compound; space group; case; experimental value; method; remark; result
tetragonal NaIr2As2; I4/mmm; -; -; r²SCAN+rVV10; -; volume 19 Å³ per atom
tetragonal Na2BeP; P4/nmm; -; -; r2SCAN; -; theoretical band gap 0.0 eV
FePtF6; R-3; -; -; r²SCAN+U; -; theoretical least direct gap 1.06 eV
ScCrFeSi2; P42/mmc; -; -; r2SCAN; -; magnetic moment 0.8 μB per atom
trigonal Ta3W2C4; P-3m1; -; -; r2SCAN; -; bulk modulus 334 GPa
hexagonal SmRu3B2; P6/mmm; -; -; r2SCAN; 4f levels left out; theoretical band gap 0.0 eV
monoclinic Cs12Cu11O12; C2; -; -; r2SCAN; the magnetic order is undecided; "largest atomic moment 0.52 μB; magnetisation 0.01 T; lead of parallel spins over the best other order 0.0 meV per magnetic atom"
monoclinic CrFeP2; P2_1/m; spin-restricted; -; r2SCAN; -; volume 12 Å³ per atom
trigonal K2SiF6; P-3m1; -; K2SiF6 (cubic, Fm-3m): highest zone-centre phonon 722 cm⁻¹ (powder, infrared and INS); PBEsol, harmonic; -; "lowest optical phonon at Γ (negative if imaginary) by PBEsol 73 cm⁻¹; highest phonon at Γ without the LO shift by PBEsol 703 cm⁻¹; lowest phonon among the waves that double the cell (negative if imaginary) by PBEsol 24 cm⁻¹; most imaginary phonon (negative, or 0 if there is none) by PBEsol 0 cm⁻¹; top of the phonon spectrum by PBEsol 788 cm⁻¹; mean phonon frequency by PBEsol 304 cm⁻¹"
KNbV2O8; R-3; no spin; -; r2SCAN; -; formation energy -2.6 eV per atom
antifluorite Ca2Sn; -; start: HSE06; Ca2Sn (Pnma): band gap 0.9 eV (298 K, from conductivity slope or optical absorption edge, not stated which); G0W0@HSE06; -; "least direct gap by G0W0 from HSE06 1.60 eV; excess of the least direct gap over the band gap by G0W0 from HSE06 0.23 eV"
tetragonal CsInTe2; I4/mcm; -; -; HSE06; -; formation energy -0.9 eV per atom
KBiFe2O5; P2/c; -; -; r²SCAN+U; -; volume 15 Å³ per atom
hexagonal Na3Nb3Se2S4; P-62m; -; -; HSEsol; -; volume 18 Å³ per atom
hexagonal CaGaGe; P6_3/mmc; -; -; r2SCAN; -; "shear modulus 38.9 GPa; Young's modulus 94 GPa"
W2Be2C3; P-6m2; -; -; r2SCAN; -; formation energy -0.2 eV per atom